the study of a defect in HSE06 (with r²SCAN's lattice and size correction) gives interstitial Ni in Ag3Cu3P2S8 (P1) an E_C − E_D (HSE06) of 1.97 eV, a defect acceptor ionization energy E_A − E_V calculated with HSE06 of 2.38 eV and a deepest defect transition level measured from the nearer of the VBM and CBM (HSE06) of 0.47 eV.

DFT (r2SCAN) gives ZrVTc2 (Fm-3m) an average formation energy E_f for a vacancy set of 1.82 eV.

the study of a defect (r²SCAN+rVV10, against HSE06's band edges) gives Cr on the As site in BiAsTe3 (P21/m) a ΔE_f of the defect at midgap under optimal growth conditions for its formation of 0.07 eV and a formation energy of the defect on its preferred site (Fermi level at midgap, most favourable chemical potentials) of 0.07 eV.

HSE06, as a correction to r²SCAN+rVV10 predicts that the wurtzite-derived Zn3MoN4(010) surface has a HSE06 ionization potential of 6.15 eV and an E_vac − E_CBM (HSE06, most stable face) of 2.85 eV.

r²SCAN+rVV10 predicts that HfZn2Sn (P4/mmm) has an average volume per atom of 18 Å^3/atom.

DFT (r2SCAN) predicts that the (111) surface of β-Y2Si2O7 (C2/m) has a surface energy γ of 1.3 J/m2.

hybrid DFT (HSE06) predicts that lead zirconium oxide (PbZrO3) (Imm2) (no spin) has an average volume per atom of 15 Å^3/atom. In experiments on PbZrO3 (Pbam), the volume is 14.27 Å³/atom (100 K, diffraction).

r²SCAN+rVV10 predicts that La2Co (C2/m) has a formation energy from the elements of 0.0 eV atom⁻¹.

the study of doping limits (r²SCAN, against HSE06's band edges) gives neodymium(III) tungstate (Nd2W3O12) (C2/c) a depth of the n-type pinning level below the bottom of the conduction band of 0.35 eV and a lowest Fermi level attainable by p-type doping, referenced to the VBM of 2.24 eV.

DFT (r2SCAN) gives C40 niobium disilicide (P6222) a ρ(300 K) for 8 nm × 8 nm wire from r2SCAN of 34.0 μΩ-cm.

r²SCAN+rVV10 predicts that Ba2MnTe3 (Pnma) has a crystallographic density D_x of 5.43 g cm⁻³, a formation energy ΔE_cp relative to the most competing phases of -19 meV/atom and a cohesive energy per atom of 4.19 eV atom⁻¹.

DFT (r2SCAN) gives the beta-cadmium diphosphide(001) surface a surface energy γ of 0.5 J/m2.

a fit to the RPA's screening (on r²SCAN's bands) predicts that BaLaAgSe3 (Cmcm) has a screening parameter μ of 1.25 Å⁻¹.

hybrid DFT (HSE06) predicts that palmierite-type Ba3Nb2O8 (R-3m) has an average volume per atom of 18 Å^3/atom. As measured, Ba3Nb2O8 (R-3m) has a volume of 17.29 Å³/atom (diffraction).

DFT (r2SCAN) gives ZrFe4Al8 (I4/mmm) a bulk modulus of 128 GPa.

r²SCAN+rVV10 predicts that Y5BSe4 (I4/m) has a formation energy from the elements of -1.8 eV atom⁻¹.

DFT (r2SCAN) gives the ZnSiBi2(102) surface (I-42d) an electron work function of 4.2 eV.

DFT (r2SCAN) gives the (0001) surface of Ca2Ga2Se2S3 (P-3m1) a surface energy γ of 0.0 J/m2.

DFT (r2SCAN) predicts that CaGe(BO3)2 (R-3) has a crystallographic density D_x of 3.82 g cm⁻³, a formation energy ΔE_cp relative to the most competing phases of 6 meV/atom and a cohesive energy per atom of 6.14 eV atom⁻¹.

r²SCAN+rVV10 predicts that scandium sesquitelluride (Sc2Te3) (P3m1) has a formation energy from the elements of -1.2 eV atom⁻¹.

DFT (r2SCAN) gives the Pr2CoGa4Si2(001) surface (I4/mmm) (no spin) an electron work function of 2.6 eV.

the study of doping limits (r²SCAN+rVV10, against HSE06's band edges) predicts that CuInSeS (I212121) has a depth of the n-type pinning level below the bottom of the conduction band of -0.143 eV and a lowest Fermi level attainable by p-type doping, referenced to the VBM of -0.19 eV.

DFT (r2SCAN) predicts that the Hf3AlC2 MAX phase(10-10) surface has an electron work function of 3.7 eV.

DFT (r2SCAN) predicts that AuHgZn2As2Br2 (Pmma) has a formation energy from the elements of -0.3 eV atom⁻¹.